With BLYP, we obtain for tetragonal GeNi [P4/nmm] a volume per atom of 14.5 Å³ per atom. Experiment gives GeNi (Pnma) a volume of 13.40 Å³/atom (diffraction).